Simulation summary

B2 AuZn by r2SCAN meta-GGA -> bulk elastic modulus 137 GPa [observed: bulk modulus 138.4 GPa (single crystal, from measured elastic constants)]
LiBe$_4$Al [F$\bar{4}$3m] by r2SCAN meta-GGA -> bulk elastic modulus 98 GPa
Ti$_2$CuSb$_3$ [P$\bar{4}$m2] by r2SCAN meta-GGA -> bulk elastic modulus 101 GPa
Zr$_2$ReIn [P4/mmm] by r2SCAN meta-GGA -> bulk elastic modulus 137 GPa